Within SevenNet-l3i5 (machine-learned potential), NbRh (P4/mmm) (remark: without LO-TO splitting) is found to have a maximum zone-center phonon frequency (no LO-TO splitting) of 163 cm-1.
WTlOBr4 (C2/m) (+1.6% (100) biaxial strain) was studied in rVV10 (remark: without LO-TO splitting), where its maximum zone-center phonon frequency (no LO-TO splitting) equals 386 cm-1.
CsRbInGaO4 (I-4) (P = 9 GPa) was studied in r²SCAN (remark: without LO-TO splitting), where its maximum zone-center phonon frequency (no LO-TO splitting) equals 778 cm-1.
Ca4Ag3AuP4 (Imm2) was studied in r²SCAN (remark: without LO-TO splitting), where its maximum zone-center phonon frequency (no LO-TO splitting) equals 316 cm-1.
Within GGA-PBEsol, CaCu4In (F-43m) (uniaxial strain ε = -0.75% along [001]) (remark: without LO-TO splitting) is found to have a maximum zone-center phonon frequency (no LO-TO splitting) of 262 cm-1.
zirconium(IV) sulfide (ZrS2) (C2/m) was studied in r²SCAN (remark: without LO-TO splitting), where its maximum zone-center phonon frequency (no LO-TO splitting) equals 400 cm-1. When ZrS2 (1T trigonal (phase I), P-3m1) is measured, the highest zone-centre phonon is 332.7 cm⁻¹ (powder, Raman scattering).
Within HSE06, Nb3W (Pm-3n) (+2.25% shear strain between [001] and [110]) (remark: without LO-TO splitting) is found to have a maximum zone-center phonon frequency (no LO-TO splitting) of 247 cm-1.
Ga2AlBP4 (R3m) was studied in r²SCAN (remark: without LO-TO splitting), where its maximum zone-center phonon frequency (no LO-TO splitting) equals 725 cm-1.
Al2GaB6 (R-3m) was studied in HSE06 (remark: without LO-TO splitting), where its maximum zone-center phonon frequency (no LO-TO splitting) equals 976 cm-1.
Within LDA, PdSnIn2 (Cmmm) (remark: doubtful: it relaxed to a cell whose proportions differ from the given one's by over 8%; without LO-TO splitting) is found to have a maximum zone-center phonon frequency (no LO-TO splitting) of 181 cm-1.
GdSnS (P4/nmm) was studied in MACE-MPA-0 (machine-learned potential) (remark: without LO-TO splitting), where its maximum zone-center phonon frequency (no LO-TO splitting) equals 308 cm-1.
Within B3LYP, monoclinic tungstic oxide (P2_1/c) (remark: without LO-TO splitting) is found to have a maximum zone-center phonon frequency (no LO-TO splitting) of 1089 cm-1.
Within r2SCAN+D3(BJ), In4SeS3 (Cm) (-1% (100) biaxial strain) (remark: without LO-TO splitting) is found to have a maximum zone-center phonon frequency (no LO-TO splitting) of 316 cm-1.
Within HSE06, Ga3AlSb2As2 (Fmm2) (remark: without LO-TO splitting) is found to have a maximum zone-center phonon frequency (no LO-TO splitting) of 337 cm-1.
C11b Cr2Al (I4/mmm) was studied in HISS (remark: without LO-TO splitting), where its maximum zone-center phonon frequency (no LO-TO splitting) equals 460 cm-1.
Within HSE06, tantalum(II) oxide (TaO) (R-3m) (remark: without LO-TO splitting) is found to have a maximum zone-center phonon frequency (no LO-TO splitting) of 367 cm-1.
BaSrCu3O5 (Amm2) (-3% biaxial strain parallel to (001), zero out-of-plane strain) was studied in GGA-PBEsol (remark: without LO-TO splitting), where its maximum zone-center phonon frequency (no LO-TO splitting) equals 614 cm-1.
Within r²SCAN, NiAl4Sn (P4/mmm) (remark: without LO-TO splitting) is found to have a maximum zone-center phonon frequency (no LO-TO splitting) of 355 cm-1.
Within MACE-MPA-0 (machine-learned potential), TiPdCuGa (F-43m) (remark: without LO-TO splitting) is found to have a maximum zone-center phonon frequency (no LO-TO splitting) of 186 cm-1.
TaW5 (Cmmm) was studied in EAM (force field) (remark: without LO-TO splitting), where its maximum zone-center phonon frequency (no LO-TO splitting) equals 226 cm-1.
Within CHGNet 0.3.0 (machine-learned potential), La2NiP2 (I4/mmm) (+3% biaxial strain parallel to (100), zero out-of-plane strain) (remark: without LO-TO splitting) is found to have a maximum zone-center phonon frequency (no LO-TO splitting) of 340 cm-1.
Within PET-OMat-S (machine-learned potential), MoCr2Al (Fm-3m) (remark: without LO-TO splitting) is found to have a maximum zone-center phonon frequency (no LO-TO splitting) of 340 cm-1.
Within GGA-PBEsol, hexagonal Mn3Ge (uniaxial strain ε = -0.75% along [0001]) (remark: without LO-TO splitting) is found to have a maximum zone-center phonon frequency (no LO-TO splitting) of 318 cm-1.
MgY2GeO6 (R-3) was studied in GGA-PBEsol (remark: without LO-TO splitting), where its maximum zone-center phonon frequency (no LO-TO splitting) equals 711 cm-1.
wurtzite gallium(III) phosphide (P = 1 GPa) was studied in r²SCAN (remark: without LO-TO splitting), where its maximum zone-center phonon frequency (no LO-TO splitting) equals 380 cm-1. In the lab, GaP (F-43m) at ambient pressure shows a highest zone-centre phonon of 364.8 cm⁻¹ (far-infrared ellipsometry).
Mo2Ag2Cu (I4mm) was studied in HSE06 (remark: without LO-TO splitting), where its maximum zone-center phonon frequency (no LO-TO splitting) equals 220 cm-1.
Pt4Pd3Si (I4/mmm) (sheared by +2.25% between the [110] and [001] axes) was studied in r²SCAN (remark: without LO-TO splitting), where its maximum zone-center phonon frequency (no LO-TO splitting) equals 252 cm-1.
CoMo3 (Immm) (uniaxial strain ∥ [001]: +1%, transverse dimensions constant) was studied in EAM (force field) (remark: without LO-TO splitting), where its maximum zone-center phonon frequency (no LO-TO splitting) equals 263 cm-1.
ZrPtSn (F-43m) (uniaxial strain ε = -3% along [001]) was studied in BEEF-vdW (remark: without LO-TO splitting), where its maximum zone-center phonon frequency (no LO-TO splitting) equals 198 cm-1.
Within r²SCAN, RbBiSeTe (R3m) (on the lattice of RbBiSTe) (remark: without LO-TO splitting) is found to have a maximum zone-center phonon frequency (no LO-TO splitting) of 153 cm-1.
Within PET-OMat-S (machine-learned potential), BiCuO4 (Cmmm) (+1% biaxial strain parallel to (001), zero out-of-plane strain) (remark: without LO-TO splitting) is found to have a maximum zone-center phonon frequency (no LO-TO splitting) of 518 cm-1.
Within HSE06, Sr2Ca2Sb2S (I4/mmm) (remark: without LO-TO splitting) is found to have a maximum zone-center phonon frequency (no LO-TO splitting) of 407 cm-1.